DFT results

We ran PBE on a neutral Mn self-interstitial (Mn_i) in rhombohedral Mn3CdLi2O8 in R-3m (28 atoms per supercell) (remark: doubtful: the moment doesn't fit the electron count, so bands are partly filled on this k-mesh) and found that its total spin magnetic moment of the cell is 24.47 μB and its largest single-site spin moment (m_max) is 4.011 μB.
When the (001) surface of CrB-type BaPb in Cmcm (9.6 Å film) is calculated with AM05, the DOS near EF (about ±0.2 eV) is 0.938 states/eV per atom.
We ran PBEsol on the (010) orthorhombic B3SbAs2 surface in Imm2 (film 10.5 angstroms in thickness) and found that its surface energy is 1.70 J m⁻².
When the (11-20) trigonal Ga3PAsSb surface in P3m1 (film 6.1 angstroms in thickness) is calculated with PBEsol, the surface energy is 0.65 J m⁻².
When cubic Cd4Te3S in P-43m is calculated with RPBE+D3, the conduction-band effective mass is 0.07 m_0.
When the (11-20) hexagonal RuMo surface in P-6m2 (film 6.8 angstroms in thickness) is calculated with r²SCAN, the WF is 4.13 eV.
When the (110) surface of CoCuAl2 in P4/mmm (10.1 Å film) is calculated with r²SCAN, the DOS near EF (about ±0.2 eV) is 0.333 states/eV per atom and the largest single-site spin moment (m_max) is 1.261 μB.
When a (110)-oriented film of VHfO4 (~7 Å thick ({100} of the parent tetragonal lattice), outermost O replaced by Se) is calculated with PBE, the avg. NN distance rNN is 2.045 angstrom, the distance between the outermost atomic planes is 8.228 angstrom and the substituent–host NN distance in the slab is 2.406 angstrom.
When the (110) surface of CuAl7 in Pmmm (4.6 Å film) is calculated with PBEsol, the surface energy is 0.95 J m⁻².
We ran HSE06@PBE on the (100) alpha-cesium hydrogen fluoride surface in I4/mcm (film 9.2 angstroms in thickness) and found that its EA is 0.89 eV.
We ran PBE+D3(BJ) on monoclinic Ga2InAlSb4 in Cm and found that its ΔHf is -0.06 eV per atom.
We ran r²SCAN on tetragonal Th4O4Se3S in I4mm and found that its one-third of the trace of the high-frequency dielectric tensor is 7.303 and its directionally averaged long-wavelength refractive index is 2.703.
When hexagonal gallium monotelluride is calculated with PBEsol+D3, the cell volume per atom is 29.0 Å³/atom. In the lab, GaTe (C2/m) shows a volume of 29.94 Å³/atom (diffraction).
When orthorhombic Sn3SiGe2 in Imm2 is calculated with PET-OMAD-S (machine-learned potential), the longitudinal sound speed in the polycrystalline material is 3.917 km s⁻¹, the polycrystalline transverse sound velocity is 2.022 km s⁻¹ and the Debye temperature from elastic constants is 222.3 K.
We ran PBE on Cs3SnPb2Br9 in P-3m1 (remark: doubtful: the cell and its end members may not have kept one structure) and found that its mixing enthalpy with respect to Pm-3m CsPbBr3 and Pm-3m CsSnBr3 is 0.683 meV atom⁻¹.
When a (010) slab of orthorhombic ditantalum pentoxide (Ta2O5) in Cmmm (film 6.6 angstroms in thickness) is calculated with HSE06@PBE, the ionization energy is 6.85 eV.
When the (100) monoclinic Al5Ag surface in C2/m (film 21.2 angstroms in thickness) is calculated with PBE (remark: doubtful), the DOS near EF (about ±0.2 eV) is 0.380 states/eV per atom.
We ran PET-OMat-S (machine-learned potential) on cubic Cd2RbCsBr6 in Fm-3m (remark: doubtful: the cell and its end members may not have kept one structure) and found that its mixing enthalpy with respect to Pm-3m CsCdBr3 and Pm-3m RbCdBr3 is 0.272 meV atom⁻¹.
We ran Stillinger-Weber (force field) on monoclinic Cd10SeSTe8 in Cm and found that its shear modulus (VRH average) is 21.97 GPa, its VRH Young's modulus is 56.73 GPa, its maximum zone-centre vibrational frequency of the computational cell is 327.7 1/cm, its mixing enthalpy with respect to R3m Cd5SeTe4 and R3m Cd5STe4 is -0.398 meV atom⁻¹, its Hill-averaged Poisson ratio is 0.291 and its longitudinal sound speed in the polycrystalline material is 3.587 km s⁻¹.
When Li substituting for Ga (LiGa) in tetragonal AlGaAu in I-4m2 (+4.5% biaxial strain in the (001) plane, 1/8 doping) is calculated with PBEsol, the a-axis length is 4.450 angstrom, the c is 5.675 angstrom, the ⟨d⟩ from the doped site to its 10 NNs is 2.869 angstrom and the change in cell volume per atom is -0.249 %.
When In substituting for Si (InSi) (next to 1 Mo, 3 Nb, 9 Si and 1 Ti) in orthorhombic MoNb2TiSi8 in C222 (site fraction 1/16) is calculated with r²SCAN, the a-axis length is 8.404 angstrom, the length of lattice vector b is 8.675 angstrom, the c is 4.791 angstrom, the ⟨d⟩ from the doped site to its 14 NNs is 2.898 angstrom and the change in cell volume per atom is 2.812 %.
When N substituting for O (NO) (site 2 of 3) in orthorhombic Ti3HfO8 in Cmmm (x_N = 6.25%) is calculated with PBEsol (remark: doubtful), the largest single-site spin moment (m_max) is 0.232 μB.
When a 2D slab of rhombohedral BiSbSTe2 in R3m (layer number N = 1) is calculated with PBE+D3(BJ), the cleavage energy Ecl is 0.49 J m⁻².
When neutral O at an interstitial site (O_i) in rhombohedral Ga2NAs in R3m (28 atoms per supercell) is calculated with PBE, the maximum atomic displacement in the host lattice is 2.673 angstrom.
We ran revPBE on O substituting for N (ON) (next to 6 Hf) in rhombohedral Zr2Hf3N5 in R-3m (x_O = 20%) and found that its DOS near EF (about ±0.4 eV) is 0.344 states/eV per atom.
When a neutral O vacancy defect (VO) (4-fold site) in tetragonal TiZr2HfO8 in I-4 (relative to the pure elements, supercell of 24 atoms) is calculated with SevenNet-l3i5 (machine-learned potential), the formation enthalpy is 5.55 eV.
When neutral antisite S on the Se sublattice (SSe) in tetragonal Zn2SSe in P-4m2 (relative to the pure elements, supercell of 32 atoms) is calculated with LDA (remark: doubtful: it includes the strain energy of another functional's geometry), the formation enthalpy is -0.40 eV.
When the (001) monoclinic WGeSi surface in C2/m (film 6.1 angstroms in thickness) is calculated with PET-OMAD-S (machine-learned potential), the surface energy is 1.61 J m⁻².
When a 2D slab of monoclinic Sn2SeTe in P2_1/m (2L) is calculated with r2SCAN+rVV10, the ionization energy is 4.53 eV.
We ran HSE06@PBE on Sn2SiGeO8 in Cmmm and found that its calculated energy band gap is 3.28 eV.
When Pt substituting for Cu (PtCu) in tetragonal TiCu2Cs2Se4 in P4_2/mcm (site fraction 1/8) is calculated with PBEsol (remark: doubtful: the moment doesn't fit the electron count, so bands are partly filled on this k-mesh), the total spin magnetic moment of the cell is 0.781 μB and the largest single-site spin moment (m_max) is 0.261 μB.
When Hf substituting for In (HfIn) in orthorhombic GaInPSb in Pmm2 (x_Hf = 25%) is calculated with PBEsol, the calculated E_gap (HOMO-LUMO) is 0.000 eV.